Simulation summary

| compound | space group | system | method | remark | result | expt. |
|---|---|---|---|---|---|---|
| CdCl2 (cadmium chloride) | R-3m | ultrathin sheet, layer count 5 | PBE+D3(BJ) | - | cleavage energy 0.20 J/m2 | - |
| Ag (0001) surface | R-3m | d_slab = 4.7 Å | DFT (PBEsol) | - | surface energy 1.00 J/m2 | Ag (Fm-3m): mean surface energy = 1.086 J/m² |
| GeSiO4 | Cmmm | F_O (next to 2 Ge and 1 Si), 1 out of 16 | revTPSS | - | calculated widest gap near the Fermi level 2.419 eV; calculated gap between filled and empty levels 0.000 eV | - |
| Mo2SSe3 | P3m1 | - | r2SCAN+D3(BJ) | - | lattice constant a 3.268 Å; lattice constant c 12.84 Å | - |
| Ba2ZrSnO6 | P4/mmm | - | HSE06@PBE | - | calculated widest gap near the Fermi level 3.978 eV; calculated gap between filled and empty levels 3.978 eV | BaZr0.5Sn0.5O3 (alloy, Pm-3m): band gap = 4.2 eV (UV-vis diffuse reflectance at room temperature) |
| Ni2In3 intermetallic | P-3m1 | neutral V_In (11-fold site), 30 atoms per supercell | DFT (PBE) | - | density of states within about 0.4 eV of the Fermi level 0.419 states/eV per atom | - |
| SnGeSe2 | Pmc2_1 | ultrathin sheet, 1 layer thick | HSE06@PBE | doubtful | electron affinity 3.50 eV | - |
| Cd2InGa3S8 (cadmium indium gallium sulfide) | C2 | - | r2SCAN+D3(BJ) | doubtful: it includes the strain energy of another functional's geometry | energy of mixing from CdIn2S4 and CdGa2S4 in the Ama2 structure -12.54 meV/atom | - |
| Cs2FCl | R-3m | neutral V_Cs, biaxially strained by -1.2% in the (0001) plane (ordered-cell indices), supercell of 28 atoms | r2SCAN+D4 | - | net spin moment of the cell 1 μB; largest spin moment on one atom 0.134 μB | - |
| shandite-type Rh3Pb2Se2 | - | Te_Se, 1 out of 8 | DFT (PBEsol) | - | density of states within about 0.4 eV of the Fermi level 0.496 states/eV per atom | - |
| MgZnO2 (magnesium zinc oxide) | Cm | neutral V_O (next to 3 Mg and 1 Zn), 32-atom supercell at -2% equibiaxial strain parallel to (10-10), pure elements as reservoirs | SCAN | doubtful: it includes the strain energy of another functional's geometry | formation energy 5.92 eV | - |
| ScZnAlO4 | R3m | (11-20) surface, 4.9 Å film | HSEsol | - | electron affinity 3.00 eV | - |
| HfZrTi2O8 (hafnium zirconium titanium oxide) | Pm | neutral V_O (site 1 of 8), 24-atom cell, chemical potentials of the pure elements | DFT (PBE) | - | formation energy 6.29 eV | - |
| low cristobalite (SiO2) | - | (001)-oriented surface, d_slab = 5.3 Å | PBE+D3(BJ) | doubtful: it includes the strain energy of another functional's geometry | surface energy 2.07 J/m2 | SiO2 (phase not stated): mean surface energy = 0.287 J/m² (surface free energy in vacuo) |
| Pb3Si2C3 | - | sheet | DFT (PBE) | - | density of states within about 0.4 eV of the Fermi level 0.214 states/eV per atom | - |
| Fe5CoNi4 intermetallic | P2/m | - | DFT (PBEsol) | - | volume 10.7 Å³/atom | - |
| HfVN2 | P-6m2 | (11-20) surface, 4.5 Å film | DFT (PBEsol) | doubtful: it includes the strain energy of another functional's geometry | surface energy 2.42 J/m2 | - |
| Ga3Al2As5 (gallium aluminum arsenide) | Imm2 | - | PBE0@PBE | - | calculated band gap 1.98 eV | Al0.40Ga0.60As (alloy, F-43m): band gap = 1.92 eV (film, 296 K, band-edge photoluminescence peak energy, composition by AES) |
| Li2ICl | P4/mmm | - | DFT (PBE) | doubtful: the cell and its end members may not have kept one structure | energy of mixing from LiCl and LiI in the Fm-3m structure 75.16 meV/atom | - |
| Li2TaNbO6 (lithium tantalum niobium oxide) | R-3 | (11-20)-oriented surface, d_slab = 5.2 Å | DFT (PBEsol) | - | electron affinity 3.55 eV | - |
| LaB6 (lanthanum boride) | Pm-3m | - | DFT (PBEsol) | - | density of states within about 0.4 eV of the Fermi level 0.125 states/eV per atom | - |
| Y2Sc3N5 (yttrium scandium nitride) | C2/m | (100)-oriented surface, d_slab = 4.8 Å | DFT (PBE) | - | surface energy 2.88 J/m2 | - |
| In | - | (110)-oriented film, about 15 Å thick, with aluminum in place of the outermost indium | DFT (PBEsol) | doubtful | density of states within about 0.2 eV of the Fermi level 0.477 states/eV per atom | - |
| β-MnO2 | P42/mnm | (100) surface, 8.9 Å film | DFT (PBEsol) | not the ground state | density of states within about 0.2 eV of the Fermi level 0.297 states/eV per atom; spin polarisation near the Fermi level 97.73 %; largest spin moment on one atom 2.817 μB | - |
| ZrTiSi4 (zirconium titanium silicide) | Pm | - | DFT (PBE) | - | volume 15.6 Å³/atom | - |
| 1T-PtSe2 | - | Te_Se, 1 out of 18 | PET-OMAD-S (machine-learned potential) | doubtful: it includes the strain energy of another functional's geometry | substitution energy 0.18 eV | - |
| AuCuIn2O4 (gold copper indium oxide) | C2/m | (010)-oriented surface, d_slab = 6.6 Å | PBE+D3(BJ) | - | electron affinity 4.52 eV | - |
| hexagonal GeSb4Te7 | - | neutral O_i, 36 atoms per supercell | rev-vdW-DF2 | - | largest shift of a host atom 0.497 Å | - |
| Ga4AlAs2PSb2 | Cm | - | DFT (PBE) | - | density 4.772 g/cm³; mean distance to the nearest neighbour 2.488 Å; lattice constant a 13.80 Å; lattice constant b 4.161 Å; lattice constant c 10.18 Å; β of the conventional cell 119.6 ° | - |
| InGa2N3 (indium gallium nitride) | R3 | - | DFT (r2SCAN) | - | calculated widest gap near the Fermi level 1.043 eV; calculated gap between filled and empty levels 1.043 eV | - |
| PbSrTi2O6 (lead strontium titanium oxide) | P4mm | Bi_Sr, 1 out of 4 | PBEsol+U | doubtful: the moment doesn't fit the electron count, so bands are partly filled on this k-mesh | net spin moment of the cell 0.778 μB; largest spin moment on one atom 0.199 μB | - |
| SrAg2AlSb | I4mm | (100) surface, 8.9 Å film | DFT-LDA | doubtful | density of states within about 0.2 eV of the Fermi level 0.412 states/eV per atom | - |